ordered Hg0.5Cd0.5Se0.25Te0.75 (space group Pmmm, orthorhombic), lattice parameters set to Pb2Cd2SeTe3 values; GGA-PBEsol (remark: doubtful); D(E) averaged from about 0.2 eV below to about 0.2 eV above EF: 0.489 states/eV per atom
InAl2Sb3 (space group P3m1, trigonal), uniaxial strain ε = +1.5% along [1-100]; GGA-PBE; min. optical phonon freq. at Γ (imag. as negative): 36.53 1/cm
LuNaSSe (space group I4_1md, tetragonal), uniaxial strain ε = +1% along [110]; PBE+rVV10L; average electron effective mass: 0.37 m_e
Nb3CrN4 (space group Imm2, orthorhombic), -1% (010) biaxial strain; GGA-PBEsol; average volume per atom: 10 Å3/atom
magnesium titanate (space group I4/mcm, tetragonal); LAK; computed lowest direct bandgap: 2.862 eV; vs experiment: MgTiO3 (geikielite, R-3): band gap 3.7 eV
ordered Zr0.5Ti0.5N (space group P4/mmm, tetragonal), -0.8% (001) biaxial strain; GGA-PBE; average volume per atom: 11 Å3/atom
Ti5SnN6 (space group C2/m, monoclinic), +1.5% (001) biaxial strain; GGA-PBE; D(E) averaged from about 0.4 eV below to about 0.4 eV above EF: 0.495 states/eV per atom; ΔE vs. the undeformed cell: 6.730 meV per atom; mean in-plane stress (negative in compression): 6.720 GPa
Mg2Ni3O8 (space group P6_3mc, hexagonal); GGA-PBEsol; a: 5.693 Å; unit-cell edge length c: 9.010 Å; density ρ: 4.632 g/cc; average nearest-neighbor distance ⟨dNN⟩: 1.878 Å
Zn3S2Te (space group P3m1, trigonal); HSE06 hybrid DFT; computed band-gap energy: 1.2 eV
Mn2Ni5 (space group Immm, orthorhombic); GGA-PBE; magnetic moment: 1.4 μ_B/atom
wurtzite GaN (space group P63mc); GW (G0W0@PBE); computed band-gap energy: 2.8 eV; vs experiment: band gap 3.39 eV (wurtzite, 298 K)
LiC (space group I4_1/acd, tetragonal); MACE-MPA-0 (machine-learned potential); average volume per atom: 12 Å3/atom; vs experiment: LiC (Immm): volume 11.99 Å³/atom (diffraction)
ordered In0.6Al0.4Sb (space group I-4m2, tetragonal); AM05 (remark: doubtful: the gap is so narrow that the bands may be inverted); average electron effective mass: 0.02 m_e
GeSc2Te4 (space group I-4m2, tetragonal); PBE0; computed lowest direct bandgap: 1.392 eV
germanium monosulfide (space group R3m, rhombohedral), ε_biax = -3% in the (0001) plane, all other strains zero; DFT-LDA; ΔE vs. the undeformed cell: 20.20 meV per atom; mean in-plane stress (negative in compression): -5.746 GPa
BaCaTiO4 (space group I4mm), +0.8% biaxial strain in the (100) plane; MACE-MPA-0 (machine-learned potential); average volume per atom: 15 Å3/atom
ordered Ta1.5Nb0.5O5 (space group Amm2, orthorhombic), uniaxial ε_[100] = +1.5%, ε⊥ = 0; GGA-PBEsol; average nearest-neighbor distance ⟨dNN⟩: 1.870 Å; shortest Nb–X distance (X in the first shell): 1.853 Å; maximum distance from Nb to its first-shell neighbors: 2.003 Å
Mo3Re7 (space group P3m1, trigonal); SevenNet-l3i5 (machine-learned potential); min. optical phonon freq. at Γ (imag. as negative): -32.91 1/cm
manganese phosphorus trisulfide (space group C2/m, monoclinic), uniaxial strain ε = +0.75% along [010]; r2SCAN+rVV10; average volume per atom: 20 Å3/atom
Pb2ZrSnO6 (space group P4/mmm), at 16 GPa; DFT-LDA; hole effective mass (harmonic mean over directions): 0.426 m_e
ordered Mg0.25Zn0.75O (space group Amm2, orthorhombic), uniaxial ε_[010] = -3%, ε⊥ = 0; GGA-PBE; computed lowest direct bandgap: 1.326 eV; vs experiment: Mg0.25Zn0.75O (alloy, wurtzite, P63mc): band gap 3.8 eV (film, 300 K, optical absorption)
Ti2VSnSe8 (space group P-3m1, trigonal), lattice parameters set to Hf2VSnSe8 values; PBE+D3(BJ); average nearest-neighbor distance ⟨dNN⟩: 2.607 Å; average distance from the Ti site to its 6 nearest neighbors: 2.590 Å
LiGaSSe, nanosheet; WC; D(E) averaged from about 0.2 eV below to about 0.2 eV above EF: 1.323 states/eV per atom
Pb2Si4C3Ge3 (space group P3m1, trigonal), under an applied pressure of 1 GPa; rev-vdW-DF2; volumetric strain: -1.392 %
rubidium cadmium bromide (space group P6_3mc, hexagonal); DFT-LDA; average electron effective mass: 0.26 m_e
ordered AlAs0.25Sb0.75 (space group Cm, monoclinic); PET-OMat-S (machine-learned potential); average volume per atom: 28 Å3/atom
CoPt3Si4 (space group I4mm); GGA-PBE; density ρ: 11.25 g/cc; average nearest-neighbor distance ⟨dNN⟩: 2.405 Å; a: 4.744 Å; unit-cell edge length c: 9.921 Å; average distance from the Co site to its 6 nearest neighbors: 2.451 Å
Cs2HfCl6 (space group Fm-3m); GGA-PBE; average volume per atom: 34 Å3/atom
Li4AgF5 (space group I4/mmm, tetragonal); GGA-PBEsol; E_form: -2.4 eV per atom
LiBaAs (space group P-6m2, hexagonal), -2.4% (0001) biaxial strain; RPBE; ΔE vs. the undeformed cell: 9.163 meV per atom; mean in-plane stress (negative in compression): -2.219 GPa
TiSO5 (space group Pnma, orthorhombic); GGA-PBEsol (remark: doubtful: it includes the strain energy of another functional's geometry); E_form: -2.1 eV per atom; vs experiment: TiSO5 (phase not stated): formation enthalpy -1637 kJ/mol, or -2.4238 eV/atom (298 K)
indium monotelluride (space group P-6m2, hexagonal); PBE0@PBE; computed lowest direct bandgap: 1.349 eV; vs experiment: InTe (I4/mcm): band gap 0.22 eV (polycrystal, optical absorption)